Computed values

| Formula | Symmetry | Case | Method | Remark | Result | experimental value |
|---|---|---|---|---|---|---|
| Cs3SO4H | P-43m | keeping the Cs3SO4F lattice | vdW-DF2 | - | lowest Γ-point phonon frequency excluding acoustic modes (imaginary reported as negative) -35.16 cm^-1 | - |
| EuZn2GaSi | I4mm | - | HSE06 | without LO-TO splitting | highest optical phonon frequency at Γ 329 cm^-1 | - |
| Bi2In2Se5 | P-3m1 | - | LDA | - | formation energy from the elements -0.39 eV/atom | - |
| CuYSrSe3 | Cmcm | - | r²SCAN | - | average electron effective mass 0.63 m₀ | - |
| rutile stannic oxide | P4_2/mnm | +3.6% (110) biaxial strain, out-of-plane dimension fixed | rMGGAC | - | calculated band gap E_g 1.41 eV | unstrained SnO2 (tetragonal, P42/mnm): band gap = 3.6 eV |
| AlGa2In3As6 | P3m1 | - | PBEsol | - | elastic tensor component C44 25.45 GPa; VRH Poisson's ratio 0.284; calculated Vickers hardness (empirical relation) 4.645 GPa; polycrystalline longitudinal elastic wave velocity v_l 4.416 km/s; transverse sound velocity v_t of the polycrystalline aggregate 2.425 km/s; Debye characteristic temperature from elastic data 273.8 K | - |
| S | P42/mnm | - | rMGGAC | - | density of states within about 0.2 eV of the Fermi energy 0.524 states/eV per atom; ⟨v_F⟩ 5.311 10⁵ m/s | - |
| Ti3Pd5 | P4/mmm | -1.5% biaxial strain in the (001) plane | r²SCAN | - | density of states within about 0.2 eV of the Fermi energy 0.672 states/eV per atom; strain energy 5.525 meV atom⁻¹; half-trace of the in-plane stress tensor (compression negative) -3.720 GPa | - |
| SnHgCu2SeS2Te | Cm | - | PET-MAD-S 1.6 (machine-learned potential) | - | V/N 24.3 Å^3/atom | - |
| VMgO3 | Cmcm | - | HISS | - | reciprocal of the direction-averaged inverse hole effective mass 4.026 m₀; Hill-averaged shear modulus G_H 40.63 GPa; Young's modulus E in the Hill approximation 110.0 GPa; maximum spin magnetic moment on a single atom 0.782 μB; VRH Poisson's ratio 0.354; polycrystalline longitudinal elastic wave velocity v_l 7.758 km/s | - |
| ZnCdMg2O4 | P-4m2 | - | PBEsol | without LO-TO splitting | highest optical phonon frequency at Γ 606 cm^-1 | - |
| B2 CuPd | - | - | r²SCAN | - | lattice constant a 2.984 Å; mass per unit volume 10.62 g cm⁻³; mean distance to the closest neighbouring atom 2.584 Å | a = 2.978 Å (polycrystal, X-ray diffraction) |
| CuSiSbS | R3m | - | PET-OMAD-S (machine-learned potential) | without LO-TO splitting | highest optical phonon frequency at Γ 528 cm^-1 | - |
| TaIrGe | F-43m | - | r²SCAN | - | reciprocal of the direction-averaged inverse hole effective mass 0.641 m₀ | - |
| SrPdP | I41md | - | MACE-MPA-0 (machine-learned potential) | - | V/N 22.1 Å^3/atom | - |
| β-sodium disulfide | P6_3/mmc | - | HSE06 | - | mass per unit volume 2.048 g cm⁻³; mean distance to the closest neighbouring atom 2.519 Å; lattice constant a 4.481 Å; c 10.27 Å; mean nearest-neighbour (NN) separation for sulfur 2.144 Å | density = 2.05 g/cm³ (β, Li2O2 type), a = 4.494, c = 10.228 Å (X-ray rotation and powder photographs) |